crystal  space group  system  method  remark  result  measured
tetragonal BaAgO₂  P4/mmm  -  HSE06  -  energy of formation -1.36 eV/atom  -
tetragonal RuCo₂NiSi₈  P4/mmm  -  GFN1-xTB (tight binding)  doubtful: it relaxed to a cell whose proportions differ from the given one's by over 8%; without LO-TO splitting  top optical phonon 414 cm-1  -
cubic Pd₇Te  Fm3̄m  -  r2SCAN  -  energy of formation -0.12 eV/atom  -
MgZnSi2P4  I-4  -  PBEsol  doubtful  static permittivity 12.0  -
rhombohedral In₂Al₅P₃As₄  R3m  -  r2SCAN  -  density 3.850 g/cm³; mean distance to the nearest neighbour 2.447 Å; lattice constant a 4.037 Å; lattice constant c 69.41 Å; mean distance from the As site to its 4 nearest neighbours 2.493 Å  -
trigonal TiNbNi₂Zn₂  P3̄m1  +2% [11̄00] uniaxial strain, lateral dimensions fixed  HSE06  -  density of states within about 0.2 eV of the Fermi level 0.365 states/eV per atom; energy relative to the unstrained cell 4.367 meV/atom; uniaxial stress, positive in tension 5.090 GPa  -
SrCdSi  P63/mmc  on the lattice of SrZnSi  HSE06  -  density of states within about 0.2 eV of the Fermi level 0.183 states/eV per atom  -
LiMg3Zn6Al2  R3m  -  r2SCAN+D3(BJ)  -  volume 16.0 Å³/atom  -
cubic Ni₂In  Fd3̄m  -  HISS  without LO-TO splitting  top optical phonon 340 cm-1  -
tetragonal Ta₂Co  I4/mcm  -  EAM (force field)  without LO-TO splitting  top optical phonon 304 cm-1  -
Sc6AlGaSi4  C2/m  -  PET-OMat-S (machine-learned potential)  -  transverse speed of sound in a polycrystal 4.057 km/s; elastic Debye temperature 502.8 K  -
In2AsSb  Cm  -  HSE06  -  calculated band gap 0.17 eV  InAs0.50Sb0.50 (alloy, zinc blende, F-43m): band gap 0.11 eV (film, 5 K, magneto-infrared transmission)